Computed values

| Compound | Space group | System | expt. | Theory | Remark | Average electron effective mass [m_0] |
|---|---|---|---|---|---|---|
| AlNbO4 | P-4m2 | - | - | DFT-PBE | doubtful | 0.72 |
| orthorhombic perovskite barium lead oxide | - | -1.5% uniaxial strain along [100] | - | DFT-r2SCAN | doubtful: the gap is so narrow that the bands may be inverted | 0.52 |
| monoclinic Mg$_3$Zn$_3$W$_2$N$_8$ | Pm, No. 6 | +1.5% biaxial strain in the (001) plane | - | DFT-PBE | - | 1.15 |
| orthorhombic CaZn$_3$O$_4$ | Amm2, No. 38 | - | - | mBJ | - | 0.41 |
| monoclinic Ba$_4$Zn$_2$AsPBi$_2$ | Cm, No. 8 | +3% biaxial strain in the (001) plane | - | PBE+D3(BJ) | doubtful: the gap is so narrow that the bands may be inverted | 0.81 |
| trigonal Pb$_2$ZnSeTe$_2$ | P3m1, No. 156 | - | - | optB88-vdW | - | 0.19 |
| cubic HfPtSi | F-43m, No. 216 | - | - | DFT-PBE | - | 1.03 |
| trigonal BaBeTe$_2$ | P3m1, No. 156 | - | - | DFT-PBEsol | - | 0.20 |
| orthorhombic Cd$_3$MgS$_2$Se$_2$ | Cmm2, No. 35 | - | - | DFT-r2SCAN | - | 0.17 |
| monoclinic WMoS$_3$Se | Cm, No. 8 | -3% biaxial strain in the (100) plane | - | GFN1-xTB (tight binding) | doubtful | 0.74 |
| GeSi4C5 | R3m | +1.5% biaxial strain in the (0001) plane | - | GFN1-xTB (tight binding) | - | 0.49 |
| cubic LaPb$_2$TaO$_6$ | Fm-3m, No. 225 | - | - | DFT-PBEsol | - | 0.28 |
| orthorhombic Al$_8$AsPSb$_6$ | Amm2, No. 38 | - | - | DFT-PBEsol | - | 0.18 |
| AlBN2 | P-4m2 | +2% biaxial strain in the (110) plane, other dimensions held | - | DFT-PBE | - | 0.43 |
| SrAl2HfO6 | P4/mmm | - | - | revTPSS | - | 0.54 |
| ordered In0.25Ga0.25Al0.5P | #6 | +0.75% [010] uniaxial strain | - | DFT-PBEsol | - | 0.27 |
| monoclinic AsAl$_2$BN$_4$ | Pm, No. 6 | - | - | WC | - | 0.95 |
| trigonal Al$_4$SeS$_3$ | P3m1, No. 156 | - | - | DFT-r2SCAN | - | 0.51 |
| monoclinic SnSi$_2$O$_6$ | C2, No. 5 | - | - | DFT-PBEsol | - | 0.56 |
| wurtzite gallium monophosphide | P6$_3$mc, No. 186 | - | GaP (F-43m): electron mass 0.34 m_e (minimum on [100] axis, liquid-helium temperature) | WC | - | 0.17 |
| cubic perovskite caesium tin bromide | - | - | - | DFT-PBE | - | 0.14 |
| InGa3N4 | P3m1 | - | - | DFT-r2SCAN | - | 0.14 |
| trigonal Se | P3221 | -2% uniaxial strain along [0001] | - | PBEsol+D3(BJ) | - | 0.11 |
| 6H-zinc monoselenide | - | +1.5% uniaxial strain along [1-100] | unstrained ZnSe (F-43m): electron mass 0.13 m_e | DFT-PBEsol | - | 0.09 |